First-principles data

Task: estimate the MACE-MPA-0 (machine-learned potential) result for ordered InSb0.75As0.25 (Amm2, No. 38).
Answer: volume 34.5 Å³/atom

Task: estimate the PBEsol result for scandium gold germanide (ScAuGe) (P63mc, No. 186).
Answer: volume 18.2 Å³/atom
When it is measured, the volume is 18.34 Å³/atom (diffraction).

Q: What does optB88-vdW give for tungsten sulfide (WS3) (Pm-3m, No. 221) (+4.5% biaxial strain in the (001) plane)?
A: The volume is 27.7 Å³/atom.

Q: What does LDA give for hafnium tin platinum selenide (HfSnPtSe6) (P3m1, No. 156) (+2% uniaxial strain along [1-100])?
A: The volume is 22.9 Å³/atom.

Task: estimate the PBE result for lithium chromium iron oxide (Li2CrFeO4) (I-4m2, No. 119).
Answer: volume 8.9 Å³/atom

Task: estimate the PBE result for PdNiSi2 (P21/m) (+0.75% biaxial strain in the (001) plane).
Answer: volume 13.8 Å³/atom

Task: estimate the PET-OMat-S (machine-learned potential) result for L10 NiCu (P4/mmm, No. 123) (-2.4% biaxial strain in the (001) plane).
Answer: volume 11.0 Å³/atom

Task: estimate the PBEsol result for Hf3Sn3N8 (R-3m) (+1% biaxial strain in the (11-20) plane).
Answer: volume 13.3 Å³/atom

Q: What does AM05 give for cesium lithium iron fluoride (Cs2LiFeF6) (P-3m1, No. 164)?
A: The volume is 17.7 Å³/atom.

Q: What does PET-OMat-S (machine-learned potential) give for Zr4Al2CN (P312, No. 149)?
A: The volume is 17.0 Å³/atom.

Task: estimate the PW91 result for Sn3ZnS4 (P3m1) (remark: doubtful: it relaxed to a cell whose proportions differ from the given one's by over 8%).
Answer: volume 29.7 Å³/atom

Q: What does SCAN give for barium zirconium titanium oxide (Ba3ZrTi2O9) (P4mm, No. 99) (-1% biaxial strain in the (001) plane)?
A: The volume is 13.4 Å³/atom.

Q: What does PBE give for TaNbAsP (Cm) (+1.2% uniaxial strain along [010])?
A: The volume is 16.8 Å³/atom.

Q: What does rev-vdW-DF2 give for Ge3C5 (Cm) (at 1.5 GPa)?
A: The volume is 12.4 Å³/atom.

Task: estimate the MACE-MPA-0 (machine-learned potential) result for Au (at 4 GPa).
Answer: volume 17.6 Å³/atom
As measured, Au (Fm-3m) at ambient pressure has a volume of 16.88 Å³/atom (293 K, diffraction).

Task: estimate the MACE-MPA-0 (machine-learned potential) result for Sn2Ge3Te5 (C2/m) (+0.5% biaxial strain in the (001) plane).
Answer: volume 29.4 Å³/atom

Q: What does vdW-DF give for niobium tungsten molybdenum sulfide (NbWMo2S8) (Imm2, No. 44) (+0.5% biaxial strain in the (010) plane)?
A: The volume is 20.4 Å³/atom.

Task: estimate the PBEsol result for lithium vanadium oxide (Li3VO4) (Pnma, No. 62).
Answer: volume 10.8 Å³/atom
Experiment gives Li3VO4 (Pmn21) a volume of 10.65 Å³/atom (diffraction).

Q: What does AM05 give for ordered Ge0.5625Si0.4375 (Cm, No. 8)?
A: The volume is 21.9 Å³/atom.

Task: estimate the AM05 result for PbSnSbBi (R3m, No. 160) (remark: doubtful: it relaxed to a cell whose proportions differ from the given one's by over 8%).
Answer: volume 34.3 Å³/atom

Task: estimate the rev-vdW-DF2 result for HfSnS2Se2 (Pm).
Answer: volume 24.8 Å³/atom

Q: What does BLYP give for 4H-Ge (P63/mmc) (+1% biaxial strain in the (0001) plane)?
A: The volume is 26.2 Å³/atom.
In experiments on unstrained Ge (Fd-3m), the volume is 22.63 Å³/atom (298 K, diffraction).

Q: What does BLYP give for intermetallic FeIrPd2 (Fm-3m, No. 225)?
A: The volume is 15.6 Å³/atom.

Q: What does PBEsol give for Hf2Ti2VN5 (I4/mmm) (-1% biaxial strain in the (001) plane)?
A: The volume is 10.0 Å³/atom.